{"formula": "Zr2CSn MAX phase", "sg": "P63/mmc", "xc": "r2SCAN", "average DOS within approximately ±0.2 eV of the Fermi level [states/eV per atom]": 0.378}
{"formula": "HfNbN2(11-20) slab", "sg": "P-6m2", "case": "slab thickness = 9.1 Å", "xc": "PET-OMat-S (machine-learned potential)", "surface energy [J/m²]": 2.08}
{"formula": "InGaZnO4", "sg": "R3m", "case": "Sb_Zn defect, on 1 of 4 sublattice sites", "xc": "RPBE", "ΔE_sub [eV]": 3.08}
{"formula": "CsRbI2", "sg": "R-3m", "case": "(11-20) surface, 5.4 Å film", "xc": "revPBE", "remark": "doubtful: it includes the strain energy of another functional's geometry", "surface energy [J/m²]": 0.13}
{"formula": "B2 RuAl", "sg": "Pm-3m", "case": "(110) surface, 10.6 Å film", "xc": "PBEsol", "theoretical energy gap [eV]": 0.00, "experiment": "bulk RuAl (Pm-3m): band gap 0 eV (metallic, no gap)"}
{"formula": "InGaAlAs3", "sg": "Imm2", "xc": "PET-MAD-S 1.6 (machine-learned potential)", "volume per atom [Å³/atom]": 24.6}
{"formula": "TaAl", "sg": "P4/mmm", "case": "neutral Al-on-Ta antisite, 32-atom cell, Ta-rich", "xc": "MACE-MPA-0 (machine-learned potential)", "formation energy E_f [eV]": 0.44}
{"formula": "TiNbO4", "sg": "Cmmm", "xc": "PBEsol", "unit-cell parameter a [Å]": 6.620, "b-axis length [Å]": 6.755, "length of lattice vector c [Å]": 2.956, "theoretical density [g/cm^3]": 5.144, "mean nearest-neighbour distance [Å]": 1.982, "minimum interatomic distance [Å]": 1.970}
{"formula": "3R-WS2", "sg": "R3m", "case": "sheet, 1L", "xc": "LDA", "CBM depth below vacuum [eV]": 4.04}
{"formula": "TiMoTe4", "sg": "P-6m2", "case": "Bi_Te defect (next to 3 Ti), on 1 of 16 sublattice sites", "xc": "LDA", "remark": "doubtful: it includes the strain energy of another functional's geometry", "ΔE_sub [eV]": 1.22}
{"formula": "WMoO4", "sg": "Cm", "xc": "PBE", "remark": "doubtful", "conduction-band effective mass [m0]": 0.63}
{"formula": "InGa5N6", "sg": "Pm", "case": "C substituting for N (site 6 of 6), 8.33% C", "xc": "HSE06+D3(BJ)", "theoretical maximum gap around the Fermi energy [eV]": 1.768, "theoretical gap between the highest occupied and lowest unoccupied levels [eV]": 0.000}
{"formula": "SrPbS2O6", "sg": "Pm", "xc": "LAK", "remark": "doubtful: it includes the strain energy of another functional's geometry", "ΔH_mix relative to PbSO3 (P21/m) and SrSO3 (P21/m) [meV per atom]": 0.926}
{"formula": "rock-salt MgSe(001) slab", "case": "slab thickness = 8.2 Å", "xc": "PBEsol", "valence band maximum below the vacuum level [eV]": 5.39}
{"formula": "BiSbSeTe2", "sg": "Cm", "case": "As_Se defect (3-fold site), on 1 of 6 sublattice sites", "xc": "MACE-MPA-0+D3(BJ) (machine-learned potential)", "ΔE_sub [eV]": 0.75}
{"formula": "Pt4Te5S3", "sg": "P3m1", "xc": "LDA", "theoretical energy gap [eV]": 0.00}
{"formula": "ZrNbN2", "sg": "Pmma", "case": "C_i[0] defect, supercell of 32 atoms", "xc": "PBEsol", "max. displacement of host atoms [Å]": 0.662}
{"formula": "Ni(111) slab", "case": "slab thickness = 5.9 Å", "xc": "PBE", "net magnetization [μB per atom]": 0.71}
{"formula": "Y2AlSi2(100) slab", "sg": "Immm", "case": "slab thickness = 4.1 Å", "xc": "PBEsol", "work function Φ [eV]": 3.61}
{"formula": "ZnSnO3(001) slab", "sg": "C2/m", "case": "slab thickness = 12.0 Å", "xc": "PBE", "surface energy [J/m²]": 0.58}
{"formula": "Co3NiSi8", "sg": "Pm-3m", "xc": "r2SCAN", "average DOS within approximately ±0.4 eV of the Fermi level [states/eV per atom]": 0.233}
{"formula": "Na2HCl(11-20) slab", "sg": "R-3m", "case": "slab thickness = 5.6 Å", "xc": "HSE06@PBE", "theoretical lowest direct bandgap [eV]": 4.014}
{"formula": "BN", "case": "Si substituting for B in a sheet, 1 in 16", "xc": "r2SCAN", "remark": "doubtful", "CBM depth below vacuum [eV]": 2.38}
{"formula": "Bi7AsSe4", "sg": "P3m1", "case": "neutral Se vacancy (site 1 of 4), 36-atom cell", "xc": "PBE", "remark": "doubtful", "average DOS within approximately ±0.4 eV of the Fermi level [states/eV per atom]": 0.340}
{"formula": "CsLiMoO4", "sg": "F-43m", "case": "Mg_Li defect, on 1 of 4 sublattice sites", "xc": "revPBE", "remark": "doubtful", "net spin magnetic moment per cell [Bohr magnetons]": 0.982}
{"formula": "In2GaSbAs2", "sg": "P3m1", "xc": "PBEsol", "average DOS within approximately ±0.2 eV of the Fermi level [states/eV per atom]": 0.080}
{"formula": "CuAuSn(001) slab", "sg": "I4/mmm", "case": "slab thickness = 6.5 Å", "xc": "PBE", "mean nearest-neighbour distance [Å]": 2.742, "distance between the top and bottom atomic planes of the slab [Å]": 3.907, "minimum interatomic distance [Å]": 2.686}
{"formula": "C40 VSi2(0001) slab", "case": "slab thickness = 6.4 Å", "xc": "PBE", "work function Φ [eV]": 4.12, "experiment": "VSi2 (P6222): work function 3.2 eV (298 K)"}
{"formula": "Ni3Ga4", "sg": "C2/m", "case": "(001) surface, 13.7 Å film", "xc": "PET-OMat-S (machine-learned potential)", "surface energy [J/m²]": 1.08}
{"formula": "NaNbO3", "sg": "R3c", "xc": "SevenNet-l3i5 (machine-learned potential)", "volume per atom [Å³/atom]": 12.6, "experiment": "volume 11.93 Å³/atom (84 K, diffraction)"}
{"formula": "MnP-type MoAs(001) slab", "case": "slab thickness = 12.8 Å", "xc": "PBEsol", "average DOS within approximately ±0.2 eV of the Fermi level [states/eV per atom]": 0.752}
{"formula": "L12 Fe3Ni", "sg": "Pm-3m", "case": "(111) surface, 10.0 Å film", "xc": "PBE", "net magnetization [μB per atom]": 1.87}